First-principles data

chalcopyrite CuInS2 (I-42d, No. 122) / hybrid DFT (HSE06) / cell volume per atom: 21.5 Å3/atom; vs observed: volume = 21.20 Å³/atom (diffraction)
ZrNiAuAl, thin (10-10)-oriented layer, about 11 Å thick / rev-vdW-DF2 / DOS within ~0.2 eV of EF: 0.660 states/eV per atom
Ca2Pd3Sb (P63/mmc), (10-10) surface, 14.5 Å film / TASK / E_vac − EF: 2.44 eV
BaMgLa2O5 (Immm, No. 71), neutral La vacancy, 45-atom cell / DFT (r2SCAN) / net spin magnetisation per cell: 3 μ_B / maximum local spin moment: 0.564 μ_B
Fe2Pt9Ag (P4/mmm, No. 123), neutral Pt vacancy (site 1 of 4), 48-atom cell / DFT (r2SCAN) / DOS within ~0.4 eV of EF: 0.717 states/eV per atom / spin polarisation of the electronic states near the Fermi level: -9.38 % / net spin magnetisation per cell: 37.81 μ_B / maximum local spin moment: 3.567 μ_B
C15 NbCo2, Si dopant on a Co site, 1 in 16 / DFT (PBEsol) / ΔE_sub: -1.95 eV
Ga5AlP4As2 (Cm, No. 8) / DFT (LDA) / direction-averaged hole mass mh (harmonic mean): 0.179 m0
Pd8AuSn2(001) (Immm, No. 71), 17.9 Å film / DFT (PBEsol) / DOS within ~0.2 eV of EF: 0.483 states/eV per atom
Cd3ZnS3Te (Cm, No. 8), Mn dopant on a Zn site, 1 in 4 / DFT (r2SCAN) / length of lattice vector a: 15.59 angstrom / unit-cell edge length b: 4.189 angstrom / c lattice constant: 7.241 angstrom / mean distance between the dopant and its 4 nearest neighbours: 2.530 angstrom / relative change in mean atomic volume: 0.570 %
MgY2ZnCd3 (Cm, No. 8) / PET-MAD-S 1.6 (machine-learned potential) / Hill shear modulus: 25.17 GPa / aggregate Young's modulus Y (VRH): 65.98 GPa / maximum phonon frequency at Γ (simulation cell): 266.8 1/cm / E_mix (ref. MgY2Zn4 and MgY2Cd4, both C2/m): 12.74 meV/atom / Voigt-Reuss-Hill Poisson ratio ν_VRH: 0.311 / longitudinal wave speed cL in a polycrystal: 3.844 km/s
CsCl-type RuAl, Re dopant on an Al site, 1 in 16 / DFT (r2SCAN) / DOS within ~0.4 eV of EF: 0.646 states/eV per atom
BaRu2O6 (P-31m, No. 162) / v2-sregTM / DOS within ~0.2 eV of EF: 0.608 states/eV per atom
CeRuSi3 (I4mm), (100) surface, 10.4 Å film / r2SCAN+SOC / E_vac − EF: 4.08 eV
Mg8Pd2Sn3 (Cmmm), (100) surface, 13.0 Å film / optB86b-vdW (remark: doubtful: it includes the strain energy of another functional's geometry) / γ_surf: 0.71 J/m²
tetragonal rutile VO2(101), 4.8 Å film / DFT (PBEsol) / DOS within ~0.2 eV of EF: 0.235 states/eV per atom / spin polarisation of the electronic states near the Fermi level: 98.13 % / maximum local spin moment: 0.822 μ_B
Ti4ZnGeC2 (P-6m2, No. 187) / DFT (r2SCAN) / length of lattice vector a: 3.067 angstrom / c lattice constant: 13.26 angstrom
Pd2AgZn6(10-10) (P-62m, No. 189), 12.8 Å film / DFT (r2SCAN) / E_vac − EF: 4.62 eV
alpha-cristobalite GeO2, Ti dopant on a Ge site, 1 in 8 / DFT (r2SCAN) / ΔE_sub: -4.24 eV
melilite-type Be2Y2SiO7 / DFT (r2SCAN) / length of lattice vector a: 7.285 angstrom / c lattice constant: 4.753 angstrom; vs observed: a = 7.281, c = 4.755 Å (diffraction)
MoSSe (R3m), sheet, 4 layers / optB88-vdW (remark: doubtful) / IP: 4.71 eV
Sr2Ag2Ga(010) (C2/c, No. 15), 12.1 Å film / DFT (PBEsol) / calculated VBM–CBM gap: 0.00 eV
Pb7S5SeTe (Imm2, No. 44), neutral S vacancy (site 3 of 5), 28-atom cell, from the pure elements / DFT (PBEsol) / ΔEf: 2.08 eV
Cs2MnBr6, thin (111)-oriented layer, about 12 Å thick (on the ordered crystal's own axes) / hybrid DFT (HSE06) / magnetic moment per atom: 0.33 μB per atom
V2NiSi2(001) (C2/m, No. 12), 15.2 Å film / HSE03 / calculated VBM–CBM gap: 0.00 eV